Computed values

Compound, Space group, Case, Theory, Atomic volume [A^3/atom], lab value
AlCoRuZr, F-43m, -, LDA, 13.9, -
In3Ti2, P4/m, -, PBEsol, 19.2, -
cesium hexafluoroosmate(V) (CsOsF6), R-3m, uniaxial strain ε = -0.5% along [1-100], PBEsol, 18.5, -
SC16 gallium arsenide, -, -, r2SCAN, 21.1, GaAs (F-43m): volume = 22.59 Å³/atom (diffraction)
Pb3Mg2Se5, R-3m, -1% biaxial strain in the (11-20) plane, HSE06, 25.4, -
barium iron niobate (Ba2FeNbO6), P4/mmm, "P4/mmm configuration, 67% heteroatomic pairs", r2SCAN, 13.4, -
Zn4Zr3Si2, P-62m, -, PBEsol, 16.1, -
baddeleyite (zirconia), -, -, PBEsol, 11.6, volume = 11.70 Å³/atom (diffraction)